Calculated properties

HSE06+D3 run on triclinic Se2S (space group P1, #1), -3.6% biaxial strain in (001), no Poisson relaxation finished: calculated band-gap energy = 2.24 eV
HSE06+D3 run on monoclinic C6H6Se4 (space group P21, #4), P = 0.5 GPa finished: calculated band-gap energy = 1.64 eV
GW (G0W0@r2SCAN) run on rhombohedral Pb4CdS4Se (space group R3m, #160), uniaxial strain ε = +1.5% along [11-20] finished: calculated band-gap energy = 0.93 eV
r2SCAN meta-GGA run on tetragonal AlZn4Rh5 (space group P4/mmm, #123) finished: calculated band-gap energy = 0.00 eV
DFT (PBEsol) run on cubic Li3SO4F (space group P-43m, #215) finished: calculated band-gap energy = 6.36 eV
TASK run on rhombohedral PoSe2 (space group R-3m, #166) finished: calculated band-gap energy = 1.06 eV
HSE06 hybrid DFT run on SrZnGe2O6 (space group R-3) finished: calculated band-gap energy = 4.81 eV
B1WC run on rhombohedral PbGa2BaO6 (space group R-3, #148) finished: calculated band-gap energy = 3.77 eV
HSE06 hybrid DFT run on stannite copper cadmium germanium selenide (space group I-42m, #121) finished: calculated band-gap energy = 0.87 eV [observed: optical gap = 1.2 eV (taken as a direct gap, at 300 K, from a Tauc plot of absorption, on a single crystal)]
vdW-DF-cx run on tetragonal In2SnSe2Te2 (space group I-4m2, #119) finished: calculated band-gap energy = 0.00 eV
PBEsol+DMFT run on trigonal Mo2NbSe4Te2 (space group P3m1, #156) finished: calculated band-gap energy = 0.00 eV
DFT-LDA run on tetragonal Mn2VGe (space group P4/mmm, #123), -1.2% equibiaxial strain in (100) finished: calculated band-gap energy = 0.00 eV